Computed values

[r2SCAN, of the electrons alone, at long wavelengths] Cs2B2S3O13 (P21/c): linear birefringence = 0.009, refractive index n = 1.546
[r2SCAN, of the electrons alone] orthorhombic NbO₂I (Pnma): linear birefringence = 0.249, refractive index n = 2.479
[r2SCAN, of the electrons alone, at long wavelengths] orthorhombic TlCl (Cmcm): linear birefringence = 0.145, refractive index n = 2.182 [expt.: TlCl (cubic, Pm-3m): refractive index 2.247 (at 589 nm)]
[r2SCAN, of the electrons alone, at long wavelengths] trigonal Hf₂TiS₆ (P3̄1m): linear birefringence = 0.969, refractive index n = 3.080
[r2SCAN, of the electrons alone, at long wavelengths] rhombohedral CsPbF₃ (R3m): linear birefringence = 0.006, refractive index n = 1.686 [expt.: CsPbF3 (Pm-3m): refractive index 1.599 (powder, at 589 nm, grain immersion)]
[r2SCAN, of the electrons alone] monoclinic Bi₂CdO₄ (C2/m): linear birefringence = 0.283, refractive index n = 2.274
[r2SCAN, of the electrons alone] HgNbVO6 (Cm): linear birefringence = 0.103, refractive index n = 2.308
[r2SCAN, of the electrons alone, at long wavelengths] monoclinic ScMoO₄ (C2/m): linear birefringence = 0.654, refractive index n = 2.548
[r2SCAN, of the electrons alone] cubic CsSnBr₃: linear birefringence = 0.000, refractive index n = 2.612
[HSE06, of the electrons alone, at long wavelengths] tetragonal Ga₂SbP (P4̄m2): linear birefringence = 0.037, refractive index n = 3.390
[HSE06, of the electrons alone, at long wavelengths] orthorhombic Bi(CO₃)F (Fdd2): linear birefringence = 0.211, refractive index n = 1.496
[r2SCAN, of the electrons alone, at long wavelengths] rhombohedral Tl₃SbTe₃ (R3m): linear birefringence = 0.163, refractive index n = 3.590
[r2SCAN, of the electrons alone, at long wavelengths] cubic ScNiP (F4̄3m): linear birefringence = 0.000, refractive index n = 3.894
[r2SCAN, of the electrons alone] orthorhombic PbIBr (Pnma): linear birefringence = 0.207, refractive index n = 2.540
[r2SCAN, of the electrons alone, at long wavelengths] monoclinic Be(BF₄)F (P2₁): linear birefringence = 0.010, refractive index n = 1.347
[r2SCAN, of the electrons alone] orthorhombic Ba₂BiBrCl₆ (Imm2): linear birefringence = 0.176, refractive index n = 2.007
[r2SCAN, of the electrons alone] orthorhombic PbSe (Cmcm): linear birefringence = 0.912, refractive index n = 3.896 [expt.: PbSe (Fm-3m): refractive index 4.65 (at 1240 nm)]
[r2SCAN, of the electrons alone, at long wavelengths] trigonal SbI₃: linear birefringence = 0.358, refractive index n = 2.605 [expt.: size of the birefringence 0.46 (single crystal, at 700 nm, 295 K, uniaxial negative), refractive index 2.78 (at 589 nm, 298 K)]
[r2SCAN, of the electrons alone] hexagonal BaCl₂ (P6̄2m): linear birefringence = 0.021, refractive index n = 1.767 [expt.: BaCl2 (α, Pnma): refractive index 1.736]
[HSE06, of the electrons alone, at long wavelengths] orthorhombic KAsO₂ (Ama2): linear birefringence = 0.157, refractive index n = 1.692
[r2SCAN, of the electrons alone] demicheleite-(I) (BiSI): linear birefringence = 0.649, refractive index n = 2.948
[r2SCAN, of the electrons alone, at long wavelengths] monoclinic ZrTi₂S₆ (C2/m): linear birefringence = 1.327, refractive index n = 3.498
[HSE06, of the electrons alone, at long wavelengths] BaPbHf2O6 (Fm-3m): linear birefringence = 0.000, refractive index n = 2.210
[r2SCAN, of the electrons alone, at long wavelengths] trigonal AsTeI (P3m1): linear birefringence = 1.260, refractive index n = 3.938
[HSE06, of the electrons alone, at long wavelengths] YIO4 (P2/c): linear birefringence = 0.348, refractive index n = 2.215
[r2SCAN, of the electrons alone, at long wavelengths] monoclinic LiBi₃S₅ (C2/m): linear birefringence = 0.515, refractive index n = 3.367
[r2SCAN, of the electrons alone] trigonal CaCu₂S₂ (P3̄m1): linear birefringence = 0.047, refractive index n = 2.728
[r2SCAN, of the electrons alone] trigonal Li₂ZrBr₆ (P3̄1m): linear birefringence = 0.094, refractive index n = 1.932
[r2SCAN, of the electrons alone, at long wavelengths] rhombohedral NaSiBO₄ (R3c): linear birefringence = 0.000, refractive index n = 1.470 [expt.: NaSiBO4 (isometric): refractive index 1.572 (at 589 nm)]
[HSE06, of the electrons alone, at long wavelengths] Mg7H12F2 (C2/m): linear birefringence = 0.050, refractive index n = 1.790
[r2SCAN, of the electrons alone, at long wavelengths] orthorhombic KPaO₃ (Pnma): linear birefringence = 0.002, refractive index n = 2.033
[r2SCAN, of the electrons alone, at long wavelengths] orthorhombic InGaS₂ (Pmn2₁): linear birefringence = 0.442, refractive index n = 2.840